First-principles data

Compound, Symmetry, Case, measured, Theory, Remark, Result
Ga₃NiPt₂Zr₃, P6̄2m, -, -, rev-vdW-DF2, -, density of states within about 0.2 eV of the Fermi energy 0.282 states/eV per atom
4H-zinc monosulfide, -, +1.2% biaxial strain in the (0001) plane, "unstrained ZnS (4-layer polytype, P63mc): volume = 19.81 Å³/atom (diffraction)", DFT (LDA), -, average volume per atom 19.3 Å³ per atom
AlIn₂MgSr, I4̄m2, -, -, PBEsol+D3(BJ), -, calculated E_gap 0.00 eV
HgKCsF₆, P3m1, on the lattice of CsRbHgF6, -, r2SCAN+rVV10, "doubtful: the average over energy may be far from the value at the Fermi level itself, and can even change the other way", density of states within about 0.2 eV of the Fermi energy 1.031 states/eV per atom
ZrTi2Te6, P-31m, -, -, HSE06+D3(BJ), -, density of states within about 0.2 eV of the Fermi energy 0.285 states/eV per atom
Al₂AgCuTa₂, C2/m, -, -, DFT-r2SCAN, -, crystallographic density D_x 10.63 g/cm^3; average nearest-neighbor distance ⟨d_NN⟩ 2.646 Å; Cu–neighbour distance averaged over the 6 closest atoms 2.511 Å; Ag–neighbour distance averaged over the 6 closest atoms 2.531 Å
HfTi3Sn2C6, P3m1, -, -, DFT-r2SCAN, -, average volume per atom 14.6 Å³ per atom
InAuSSe, I2₁2₁2₁, -, -, DFT-r2SCAN, doubtful: this method may have relaxed the cell to another structure than the given one, electron effective mass 0.17 m₀
MgRb₂GeTe₄, I4̄2m, -1.6% biaxial strain in the (100) plane, -, MACE-MPA-0 (machine-learned potential), -, energy relative to the unstrained structure 2.011 meV/atom; average in-plane stress (tensile positive) -0.544 GPa
Zr2Ni2Sn, Cmmm, -, -, DFT-r2SCAN, -, formation enthalpy -0.57 eV atom⁻¹
Mn3HgS2Se2, R3m, -, -, SevenNet-0 (machine-learned potential), not the ground state, bulk elastic modulus 52 GPa
Ga₄PAs₂Sb, I4̄, -3% uniaxial strain along [110], -, DFT-PBEsol, -, average volume per atom 22.9 Å³ per atom
AuSr₂Sb, Fm3̄m, -, -, DFT-HSE06, -, calculated minimum vertical band gap 0.967 eV
Al₄AsSb₃, Amm2, -, -, revTPSS, -, formation enthalpy -0.15 eV atom⁻¹
GaCu₂Ti, F4̄3m, -, -, WC, -, formation enthalpy -0.22 eV atom⁻¹
magnesium metaniobate, C2/m, -, "MgNb2O6 (Pbcn): optical gap = 4.2 eV (single crystal, 15 K, optical absorption edge)", DFT-PBEsol, -, calculated E_gap 3.91 eV